DFT results

| Compound | Space group | System | experimental value | Functional | Remark | Highest zone-center phonon [cm⁻¹] |
|---|---|---|---|---|---|---|
| PdCoMn₄V₆ | I4/mmm | - | - | PBEsol | without LO-TO splitting | 341 |
| Ag₂Mn | P4/nmm | - | - | SevenNet-l3i5 (machine-learned potential) | not the ground state; without LO-TO splitting | 264 |
| SnZnCa | P6₃mc | at 1.5 GPa | - | PET-MAD-S 1.6 (machine-learned potential) | without LO-TO splitting | 228 |
| Cu₄P | I4/m | - | - | r²SCAN | without LO-TO splitting | 224 |
| Cr₂Ti₃ | R3̄m | - | - | PBEsol | without LO-TO splitting | 286 |
| AlCuMo₂ | I4/mmm | - | - | PBEsol | without LO-TO splitting | 347 |
| ThLi₂K₂O₄ | C2/m | -0.75% equibiaxial strain in (001) | - | PBEsol | without LO-TO splitting | 562 |
| In3AlPAs3 | Pmm2 | - | - | B3LYP | without LO-TO splitting | 371 |
| VTlCs₂Se₄ | I4̄2m | at 0.5 GPa | - | PBEsol | without LO-TO splitting | 383 |
| ordered GaAs₀.₅Sb₀.₅ | R3̄m | - | - | PET-OMAD-S (machine-learned potential) | without LO-TO splitting | 146 |
| B₃As₂Sb | Imm2 | - | - | PBEsol | without LO-TO splitting | 685 |
| TiRh5 | Cmmm | - | - | PBEsol | without LO-TO splitting | 261 |
| AgHSe | Aem2 | - | - | HSE06+D3(BJ) | doubtful: it relaxed to a cell whose proportions differ from the given one's by over 8%; without LO-TO splitting | 2365 |
| Al₂GaZr | I4/mmm | - | - | PBEsol | without LO-TO splitting | 305 |
| Cd5HgTe6 | P31m | - | - | Stillinger-Weber (force field) | without LO-TO splitting | 201 |
| tetradymite-type Sb₂SeTe₂ | - | - | highest zone-centre phonon = 168 cm⁻¹ (rhombohedral tetradymite-type, 300 K, polarised micro-Raman) | LDA | without LO-TO splitting | 182 |
| HgNb₂Cl₆ | C2/m | - | - | r2SCAN+D3(BJ) | without LO-TO splitting | 377 |
| BePbS2 | Pmc21 | - | - | PBEsol+U | without LO-TO splitting | 569 |
| Zn₄CdSSe₄ | I4̄m2 | - | - | PET-OMat-S (machine-learned potential) | without LO-TO splitting | 281 |
| Cd₂Pb₂S₃Te | Cm | - | - | PET-MAD-S 1.6 (machine-learned potential) | without LO-TO splitting | 238 |
| MgNaRbCl₄ | I4mm | - | - | r²SCAN | without LO-TO splitting | 304 |
| WO₃ | Pm3̄m | +1.2% equibiaxial strain in (111) | - | PBEsol+SOC | without LO-TO splitting | 571 |
| Y₃MgC | Pm3̄m | constrained to the MgY₃O lattice | - | PBEsol | without LO-TO splitting | 271 |
| CuHf₂ZrN | P4/mmm | - | - | PET-OMAD-S (machine-learned potential) | without LO-TO splitting | 632 |
| Cs3RbAu2AsP | Pm | on the lattice of Cs3KAu2AsP | - | PBEsol | without LO-TO splitting | 298 |
| AgCuF6 | P312 | +1.2% shear strain between [11-20] and [1-100] | - | HSE06 | without LO-TO splitting | 527 |
| Sc₂CuLiS₄ | I4̄2m | - | - | HSE12 | without LO-TO splitting | 351 |
| SnCo | P2₁/m | constrained to the AuSn lattice | - | r²SCAN | without LO-TO splitting | 251 |
| SnMg₂GeP₄ | I4̄ | - | - | r²SCAN | without LO-TO splitting | 381 |
| hexagonal-diamond Ge | P63/mmc | -2% uniaxial strain along [1-100] | unstrained Ge (4-layer polytype, P63/mmc): highest zone-centre phonon = 299 cm⁻¹ (powder, Raman) | GFN1-xTB (tight binding) | without LO-TO splitting | 239 |
| monoclinic Nb₆C₅ | - | - | - | PET-OMAD-S (machine-learned potential) | without LO-TO splitting | 687 |
| ordered MgS₀.₅Te₀.₅ | P3m1 | uniaxially strained by -3% along [0001], zero transverse strain | - | HSE06 | without LO-TO splitting | 382 |